Calculated properties

compound	method	Hill shear modulus [GPa]	VRH-averaged elastic modulus E [GPa]	stiffness matrix element C11 [GPa]	stiffness matrix element C12 [GPa]	stiffness matrix element C44 [GPa]	maximum phonon frequency at Γ (simulation cell) [cm⁻¹]	expt.
KCl (potassium chloride)	PBE	9.32	23.53	36.96	6.32	6.60	138.1	shear modulus = 9.51 GPa (isotropic average of measured elastic constants), Young's modulus = 25 GPa (cubic, polycrystal, 293 K), C11 = 40.5 GPa (B1, single crystal, 298 K, adiabatic), C12 = 7.05 GPa (adiabatic), C44 = 6.3 GPa (cubic, single crystal)